DFT results

formula; symmetry; case; theory; remark; computed E_gap [eV]; measured
TaHfCN; R3m, rhombohedral; -; DFT (LDA); -; 0.00; -
stishovite (silica); P4_2/mnm, tetragonal; +0.75% [110]/[001] shear strain; HSE06@PBE; -; 7.52; unstrained SiO2 (P42/mnm): optical gap = 8.75 eV (single crystal, 290 K, optical absorption threshold)
Sr2TiIrO6; I4/m, tetragonal; -; DFT-r2SCAN; -; 0.00; -
InSbO4; P3121; -; HSE06@PBE; -; 3.33; -
TiTaC2; P2/m, monoclinic; uniaxial strain ∥ [001]: -1.5%; DFT-PBEsol; -; 0.00; -
In3GaSe4; P3m1; +2% uniaxial strain along [11-20], other dimensions held; DFT (LDA); doubtful: the gap is so narrow that the bands may be crossed or inverted; 0.06; -
AlIn2Ga3N6; Cm, monoclinic; uniaxial strain ∥ [100]: +1%; GLLB-SC; -; 1.93; -
CaTiGa4; P6/mmm, hexagonal; -; DFT-PBEsol; -; 0.00; -